First-principles data

ordered BeGeAs0.5P1.5 in C2, monoclinic, (11-1) face
functional: r2SCAN+rVV10
remark: about 0.3 eV less on a face of like energy
semi-local DFT electron affinity (EA): 4.43 eV
semilocal ionisation potential IP = E_vac − EV: 5.42 eV

AlB2-type MnB2, (11-23) face
functional: r²SCAN
WF: 4.70 eV
observed: MnB2 (P6/mmm): work function 4.14 eV (thermionic emission)

Sc2CuSi3 in Fmmm, (111) surface
functional: r²SCAN
surface energy per unit area: 1.17 J m⁻²

Zr5Sb3N in P63/mcm, hexagonal, (10-10) face, slab: large
functional: RPBE
RPBE adsorption energy of H: -0.73 eV

Ga2SbP in P-4m2
functional: r2SCAN+rVV10
proportion of the equilibrium crystal habit covered by {001} faces: 0.0 %

KCuTe2 in P42/ncm, tetragonal
functional: r2SCAN+rVV10
bulk modulus: 27 GPa

Pd7B3 in P63mc, hexagonal, (10-10) face
functional: r²SCAN
remark: on (10−10), O next to Pd, H to B and Pd
dissociative chemisorption energy of H2O with fragments on neighbouring sites at the r²SCAN level: -0.17 eV

HoOF in R-3m
functional: optB86b-vdW
enthalpy of formation: -4.09 eV/atom
observed: formation enthalpy -1220 kJ/mol (powder, 298 K, oxide melt drop solution calorimetry)